First-principles data

TaWGe (space group P-62m); DFT-HSE06; calculated band gap 0.00 eV
Co2HfSc (space group P4/mmm); DFT-PBEsol; calculated band gap 0.00 eV
Br3FeTl (space group Pnma); DFT-HSE06; calculated band gap 3.32 eV
RhSr2Zn (space group R3m); BLYP; calculated band gap 0.00 eV
F5Rb2Ti (010) (space group Immm), 15.8 Å slab; DFT-HSE06 (remark: doubtful); calculated band gap 0.91 eV
Cr7Nb6 (10-11) (space group R-3m), 8.3 Å slab; DFT-r2SCAN; calculated band gap 0.00 eV
Ca3Ga4P8Sr3 (space group C2); TPSSh; calculated band gap 1.63 eV
B2TiW (010) (space group Pmc2_1), 9.0 Å slab; BLYP; calculated band gap 0.00 eV
As2Sb2Te3 (space group Pm); optB88-vdW; calculated band gap 0.00 eV
Al2As4Sr3 (space group C2/c); r2SCAN0; calculated band gap 2.65 eV
AsIn2Pd3 (100) (space group Cmc2_1), 11.6 Å slab; DFT-HSE06; calculated band gap 0.00 eV
FeTi3 (space group Pm-3n); HISS; calculated band gap 0.00 eV
CaGeSr (110) (space group F-43m), 13.0 Å slab; TASK; calculated band gap 1.01 eV
Ca2RhZn3 (10-10) (space group P6_3/mmc), 9.2 Å slab; DFT-HSE06; calculated band gap 0.00 eV
Ag5La4Pd2 (001) (space group P2/m), 8.9 Å slab; DFT-HSE06; calculated band gap 0.00 eV
Sc4SiZn3 (space group R-3m); DFT-HSE06; calculated band gap 0.00 eV
Ga6NP4As (space group R3); DFT-PBEsol; calculated band gap 0.30 eV
SiTe (space group Cmc21), sheet, 2 layers; r2SCAN+D3(BJ); calculated band gap 0.78 eV [lab value: bulk SiTe (amorphous): optical gap 1.24 eV (mobility edge to mobility edge transition, pump-probe reflectivity)]
AsO6SbSr2 (space group C2/m); mTASK; calculated band gap 1.43 eV
Pd3ZnIn2 (space group P4/mmm), (101) surface, 9.0 Å film; DFT-HSE06; calculated band gap 0.00 eV
Nb2MoNi (space group P4/mmm), (110) surface, 4.5 Å film; DFT-HSE06; calculated band gap 0.00 eV
AsNiSc2 (010) (space group Amm2), 7.3 Å slab; BEEF-vdW; calculated band gap 0.00 eV
rock-salt PoSr (001), 13.5 Å slab; HISS+SOC; calculated band gap 1.87 eV
InSSeZr (space group R3m); OFR2; calculated band gap 0.00 eV
Sb6SeSn3Te11 (space group Cm); r2SCAN0; calculated band gap 1.33 eV
GeP (space group P-3m1), sheet, 3 layers; HSE06+D3(BJ); calculated band gap 0.28 eV [lab value: bulk GeP (C2/m): band gap 0.9 eV]
GaLa3YZn3 (space group R3m); r2SCAN-L; calculated band gap 0.00 eV
Ba2Sb4Sn2Sr (010) (space group C2/m), 10.7 Å slab; r2SCAN+rVV10 (remark: doubtful: the gap is so narrow that the bands may be crossed or inverted); calculated band gap 0.11 eV
As3CuGe2 (010) (space group Imm2), 11.8 Å slab; DFT-HSE06; calculated band gap 0.00 eV
Hf2NiAsP (space group P63/mmc), (10-10) surface, 9.8 Å film; DFT (LDA); calculated band gap 0.00 eV
RuPdGa2 (space group Fm-3m), (110) surface, 4.3 Å film; HSEsol; calculated band gap 0.00 eV
BCNa (11-20) (space group P6_3/mmc), 4.2 Å slab; DFT-HSE06; calculated band gap 1.34 eV